First-principles data

crystal & symmetry & system & theory & remark & result & measured \\
\hline
Li13P4N10Br3 & Fm-3m & - & HSE06 & - & calculated E_g (direct) 4.89 eV; calculated E_g (with SOC) 4.78 eV; ρ 2.89 g/cc; E_hull (compound itself excluded from the hull) -4 meV per atom & - \\
NbP64V15 & C2, no. 5 & - & r²SCAN & - & volume 17 Å^3/atom & - \\
Ba2InSbTe5 & Pnma, no. 62 & - & r²SCAN & - & bulk modulus B_0 23 GPa & - \\
Au5BaGa3 & Cmcm, no. 63 & - & r²SCAN & - & net magnetization 0.0 Bohr magnetons per atom & - \\
CePd2Si2 & I4/mmm, no. 139 & - & r²SCAN & - & shear modulus G 60 GPa; elastic modulus 155 GPa & - \\
CaVO2 & R-3m & - & r²SCAN & - & volume 11 Å^3/atom & - \\
AlB2-type Si2Th & - & - & RPBE & - & energy of hydrogen adsorption with the revised Perdew–Burke–Ernzerhof (RPBE) functional 0.11 eV; energy of chlorine adsorption with the revised Perdew–Burke–Ernzerhof (RPBE) functional -1.47 eV & - \\
Al2Pd5Tb & I4/mmm, no. 139 & - & r²SCAN & - & shear modulus G 64 GPa; elastic modulus 167 GPa & - \\
Ca4Mn2O7 & Cmce, no. 64 & - & r²SCAN & - & bulk modulus B_0 116 GPa & - \\
ZrSi2-type Ge2Hf(010) slab & - & - & r²SCAN & - & r2SCAN molecular adsorption energy of H2 -0.08 eV & - \\
Ba3Cu6La3O14 & Fmm2, no. 42 & - & r2SCAN+rVV10 & the magnetic order is undecided & net magnetization 0.0 Bohr magnetons per atom & - \\
Hf3IrN & Cmcm, no. 63 & - & r²SCAN & - & shear modulus G 99 GPa; elastic modulus 255 GPa & - \\
rock-salt PbTe & Fm-3m & - & r²SCAN & - & net magnetization 0.0 Bohr magnetons per atom & - \\
Ge26SrTe27 & Fm-3m, no. 225 & - & HSEsol & - & calculated electronic band gap 0.6 eV & - \\
In2SnTe(11-23) slab & R3m, no. 160 & - & r2SCAN+rVV10 & - & γ_surf 0.5 J/m² & - \\
TiTaSbO6 & Cc & - & HSE06 & - & volume 12 Å^3/atom & - \\
Ag2S4SiZn & I-42m, no. 121 & - & an optimally tuned hybrid (PBE-based) & - & tuned short-range Fock exchange fraction α 28.8 %; mean-square spread of the Wannier orbital chosen for optimal tuning 2.06 Å² & - \\
AlCl3 & C2/m & - & r²SCAN & - & shear modulus G 10 GPa; elastic modulus 25 GPa & - \\
InOTi3 & Cmcm, no. 63 & - & r²SCAN & - & net magnetization 0.0 Bohr magnetons per atom & - \\
AlB2BiO6 & C2, no. 5 & - & HSE06 & - & calculated electronic band gap 5.6 eV & - \\
ordered Ga0.5Al1.5O3(10-14) slab & R-3, no. 148 & - & r²SCAN & - & γ_surf 1.8 J/m² & - \\
CSnZr3 & Cmcm, no. 63 & - & r2SCAN+rVV10 & - & shear modulus G 79 GPa; elastic modulus 199 GPa & - \\
Ge2Mn2Sm(001) slab & I4/mmm, no. 139 & - & r²SCAN & - & workfunction 2.7 eV & - \\
B2Ir3Y & P6/mmm, no. 191 & - & LDA & - & volume 13 Å^3/atom & B2Ir3Y (C2/m): volume = 13.18 Å³/atom (diffraction) \\
Ba2SiTe4 & P21/m & interstitial Mn & the study of a defect (r2SCAN+rVV10, against HSE06's band edges) & - & formation energy of the defect with the Fermi level at mid-gap, under growth conditions that favour it 2.20 eV; midgap interstitial formation energy E_form relative to the elemental phase 1.05 eV & - \\
wurtzite-stannite Ag2HgS4Sn & - & - & HSE06 & - & calculated electronic band gap 1.0 eV & band gap = 1.32 eV (wurtzite-stannite) \\
LaPbZn & P63/mmc, no. 194 & - & r²SCAN & - & net magnetization 0.0 Bohr magnetons per atom & - \\
zinc-blende PoZn(331) slab & - & - & r²SCAN & may be polar & γ_surf 0.4 J/m² & - \\
Li5Ni3O10Ti2 & P-1, no. 2 & - & r2SCAN+U & - & formation energy of a surface O vacancy 1.97 eV & - \\
VRu4Si3 & Im-3m & - & r²SCAN & the magnetic order is undecided & net magnetization 0.1 Bohr magnetons per atom & - \\
As3Y4(321) slab & I-43d, no. 220 & - & r2SCAN+D4 & - & γ_surf 1.2 J/m² & - \\
MgS3Zn2 & Imm2, no. 44 & - & the study of doping limits (r2SCAN, against HSE06's band edges) & - & p-type doping limit above the VBM 0.00 eV; n-type doping limit below the conduction band minimum 0.15 eV; higher of the two doping limits, each measured into the gap from its band edge 0.15 eV & - \\